First-principles data

TiZrSi in P4/nmm, tetragonal, m/n superlattice, m = 1, n = 1
functional: PBEsol
compression modulus: 124 GPa

GaLa3Mg2 in Cmmm, orthorhombic
functional: SevenNet-l3i5 (machine-learned potential)
compression modulus: 38 GPa

rock-salt PbSe
functional: LDA
compression modulus: 59 GPa
experiment: bulk modulus = 54.1 GPa

HgAgHf4N2 in P-6m2, hexagonal, m/n superlattice, m = 1, n = 1
functional: PET-OMAD-S (machine-learned potential)
compression modulus: 150 GPa

MgHfZr in P2/m, 1 + 1 superlattice
functional: PBEsol
compression modulus: 76 GPa

MgSiAsP in P-4, tetragonal, m/n superlattice, m = 2, n = 2
functional: PBEsol
compression modulus: 68 GPa

CdTiAlGa in Pmm2, 2 + 2 superlattice
functional: PBEsol
compression modulus: 106 GPa

SnIr2Ge in P-6m2, hexagonal, m/n superlattice, m = 1, n = 1
functional: PET-OMat-S (machine-learned potential)
compression modulus: 163 GPa

MgCaRb2Sb2 in P-4m2, tetragonal
functional: PBEsol
compression modulus: 21 GPa

Ti3GeN in Cmcm, orthorhombic
functional: SevenNet-0 (machine-learned potential)
compression modulus: 157 GPa

CoFeMn4Ge2 in P-4m2, tetragonal, m/n superlattice, m = 1, n = 1
functional: MACE-MPA-0 (machine-learned potential)
compression modulus: 138 GPa

CrCoSi in P63/mmc
functional: PET-OMat-S (machine-learned potential)
compression modulus: 192 GPa

Ru2V5Ta5 in Pmmm, orthorhombic, m/n superlattice, m = 1, n = 1
functional: PBEsol
compression modulus: 224 GPa

SnCu2STe2 in Imm2, orthorhombic
functional: PET-OMat-S (machine-learned potential)
compression modulus: 51 GPa

Cu2CeLaSi2 in P-6m2, hexagonal, m/n superlattice, m = 2, n = 2
functional: MACE-MPA-0 (machine-learned potential)
compression modulus: 69 GPa

In4SeS in R3m, rhombohedral, m/n superlattice, m = 1, n = 1
functional: PET-MAD-S 1.6 (machine-learned potential)
compression modulus: 25 GPa

AlIrFeHf in F-43m, cubic
functional: PET-OMat-S (machine-learned potential)
compression modulus: 195 GPa

Co2Mn in Fmmm, orthorhombic
functional: PET-OMat-S (machine-learned potential)
compression modulus: 123 GPa

HfZrGe4 in Amm2, 1 + 1 superlattice
functional: PET-MAD-S 1.6 (machine-learned potential)
compression modulus: 103 GPa

marcasite-type RuN2
functional: PET-OMat-S (machine-learned potential)
compression modulus: 272 GPa
experiment: bulk modulus = 330 GPa (equation of state)

SrLaRh in Cmcm
functional: SevenNet-l3i5 (machine-learned potential)
compression modulus: 31 GPa

Hf2Zr2CN2 in P2, 2 + 2 superlattice
functional: PET-MAD-S 1.6 (machine-learned potential)
compression modulus: 183 GPa

Cr8NbTaHf2 in P-4m2, tetragonal, m/n superlattice, m = 1, n = 1
functional: PBEsol
compression modulus: 230 GPa

RhV2 in C2/m, monoclinic
functional: PET-OMAD-S (machine-learned potential)
compression modulus: 216 GPa